Computed values

crystal	space group	case	functional	remark	result	experiment
F$_{4}$Fe$_{2}$O	Amm2, No. 38	-	r²SCAN+U	-	highest magnetic moment on any atom 3.98 μ_B; magnetisation μ$_{0M}$ 0.00 T; E(lowest non-FM order) − E(FM) -176 meV per magnetic atom	-
Mn$_{2}$NiS$_{4}$	Fd$\bar{3}$m, No. 227	-	r2SCAN meta-GGA	-	density ρ 4.18 g cm⁻³; energy relative to the most stable decomposition products 3 meV atom⁻¹; cohesive energy per atom 4.10 eV/atom; density of states at the Fermi level 0.36 per eV per atom	-
BiCsTe$_{2}$	R$\bar{3}$m, No. 166	-	AFQMC on cohesion (against r²SCAN+rVV10)	-	AFQMC correction to E$_{coh}$ -0.12 eV/atom	-
C$_{2}$Cu$_{5}$S	P1, No. 1	-	r2SCAN meta-GGA	-	density ρ 6.21 g cm⁻³; energy relative to the most stable decomposition products 62 meV atom⁻¹; cohesive energy per atom 4.73 eV/atom; density of states at the Fermi level 0.18 per eV per atom	-
NiAs-type manganese antimonide	P6$_{3}$/mmc, No. 194	-	r2SCAN meta-GGA	-	highest magnetic moment on any atom 3.88 μ_B; magnetisation μ$_{0M}$ 1.00 T; absolute spin polarisation at the Fermi level 4 %; E(lowest non-FM order) − E(FM) 80 meV per magnetic atom	ordered moment = 3.3 μB (powder, for Mn, 293 K, form factor extrapolated to H = 0, neutron diffraction), saturation magnetisation = 0.892 T (298 K)
Ca$_{2}$O$_{5}$Pd$_{2}$	P2$_{1}$/m, No. 11	-	r2SCAN meta-GGA	-	atomic volume 12.2 Å^3/atom	-
vanadyl arsenate	P1, No. 1	-	r2SCAN meta-GGA	-	elastic shear modulus 14 GPa; Young's modulus 34 GPa	-
LiMnOs₃	P2₁2₁2₁	-	r2SCAN meta-GGA	-	computed band gap 0.00 eV	-
FeNi$_{2}$O$_{6}$Sb	R3, No. 146	-	r²SCAN+U	-	highest magnetic moment on any atom 3.97 μ_B; magnetisation μ$_{0M}$ 0.00 T; E(lowest non-FM order) − E(FM) -29 meV per magnetic atom	-
SrCaSn	Pnma	-	HSE06 with spin-orbit coupling	-	difference between the direct and fundamental band gaps (HSE06+SOC) 0.00 eV; HSE06 band gap reduction due to spin-orbit coupling 0.04 eV	-
Ga$_{2}$O$_{7}$Ru	P1, No. 1	-	r²SCAN+rVV10	-	net magnetic moment μ 0.03 μ_B/atom	-
ORhSe	R$\bar{3}$m, No. 166	-	r²SCAN+rVV10	the magnetic order is undecided	net magnetic moment μ 0.06 μ_B/atom	-
CCoY	P4/mmm, No. 123	-	r2SCAN meta-GGA	-	computed band gap 0.00 eV	CCoY (P42/mmc): band gap = 0 eV (a metal, no gap)
rock-salt LaP	Fm-3m	-	HSE06 hybrid DFT	-	computed band gap 0.13 eV	-
Cu3As	P-3m1	no spin	r²SCAN+rVV10	-	atomic volume 13.6 Å^3/atom	Cu3As (P-3c1): volume = 13.48 Å³/atom (diffraction)
LaMg$_{3}$N$_{3}$	P6$_{3}$/mmc, No. 194	-	r²SCAN+rVV10	-	atomic volume 14.2 Å^3/atom	-
Ca$_{2}$La$_{4}$N$_{6}$Ni$_{3}$	I4/mmm, No. 139	-	r2SCAN meta-GGA	-	highest magnetic moment on any atom 0.56 μ_B; magnetisation μ$_{0M}$ 0.00 T; absolute spin polarisation at the Fermi level 0.00 %; E(lowest non-FM order) − E(FM) -87 meV per magnetic atom	-
L12 MnNi$_{3}$	-	-	r2SCAN meta-GGA	-	elastic shear modulus 100 GPa; Young's modulus 256 GPa	-
CaFeO$_{2}$	I4$_{1}$/amd, No. 141	-	r²SCAN+U	-	elastic shear modulus 74 GPa; Young's modulus 187 GPa	-
YCoMnF7	P212121	-	r²SCAN+U	-	density ρ 4.45 g cm⁻³	-
Zr2WSe7	P21/m	-	r²SCAN+rVV10	-	computed band gap 0.26 eV	-
AuBO$_{2}$	P2$_{1}$/c, No. 14	-	r2SCAN meta-GGA	-	atomic volume 13.1 Å^3/atom	-
Co$_{5}$P$_{2}$Si	P1, No. 1	-	r²SCAN+rVV10	-	atomic volume 11.0 Å^3/atom	-
NiIrCu	P4/nmm	-	r2SCAN meta-GGA	-	K$_{0}$ 228 GPa	-
Cu$_{3}$S$_{3}$TlZn	Pmm2, No. 25	-	r2SCAN meta-GGA	-	computed band gap 0.89 eV	-
HfPS$_{6}$Sb	P2$_{1}$, No. 4	-	r²SCAN+rVV10	-	E$_{f}$ -0.78 eV/atom	-
Mg$_{2}$PtSr	Cmcm, No. 63	-	r2SCAN meta-GGA	-	E$_{f}$ -0.64 eV/atom	-
CoO$_{4}$Sr$_{2}$Zn	Pmc2$_{1}$, No. 26	-	r²SCAN+U	-	net magnetic moment μ 0.00 μ_B/atom	-
CsFeO$_{4}$Si	Imm2, No. 44	-	r2SCAN meta-GGA	-	highest magnetic moment on any atom 3.58 μ_B; magnetisation μ$_{0M}$ 0.00 T; E(lowest non-FM order) − E(FM) -195 meV per magnetic atom	-
CuFeHf$_{2}$O$_{6}$	P$\bar{1}$, No. 2	-	r²SCAN+U	-	E$_{f}$ -2.78 eV/atom	-
bromine pentafluoride	P2$_{1}$/c, No. 14	-	diffusion Monte Carlo on cohesion (with LDA's fixed nodes, against r²SCAN+rVV10)	-	DMC correction to the cohesive energy -0.30 eV/atom	-
(10$\bar{1}$0)-oriented Fe$_{2}$Th surface	P6$_{3}$/mmc, No. 194	-	r2SCAN meta-GGA	-	work function φ 2.86 eV	-